First-principles data

compound & space group & system & method & remark & highest zone-center phonon frequency [cm-1] & expt. \\
\hline
Bi$_2$InO$_4$F & C2/m & - & DFT-PBEsol & without LO-TO splitting & 499 & - \\
MnCo$_4$Pd & P2/m & - & PET-OMat-S (machine-learned potential) & without LO-TO splitting & 285 & - \\
CuCNS & P63mc & +5.4% shear strain between [0001] and [1-100] & DFT-PBEsol & without LO-TO splitting & 2165 & unstrained CuCNS (3-layer polytype, R3m): highest zone-centre phonon 2173 cm⁻¹ (powder, Raman) \\
Hf$_2$CrMn$_3$ & R$\bar{3}$m & -1.5% axial strain in the [1$\bar{1}$00] direction & MACE-MPA-0 (machine-learned potential) & without LO-TO splitting & 341 & - \\
beryllium oxide (BeO) & I4/m & under biaxial strain of +1.5% in the (001) plane & DFT-r2SCAN & without LO-TO splitting & 1028 & unstrained BeO (bromellite, P63mc): highest zone-centre phonon 1097 cm⁻¹ (Raman) \\
Mg2Pd3Sn & P-3m1 & - & PET-OMAD-S (machine-learned potential) & without LO-TO splitting & 269 & - \\
GaAlPN & P$\bar{4}$m2 & - & DFT-PBEsol & without LO-TO splitting & 578 & - \\
HgTlF6 & P-1 & - & rVV10 & without LO-TO splitting & 462 & - \\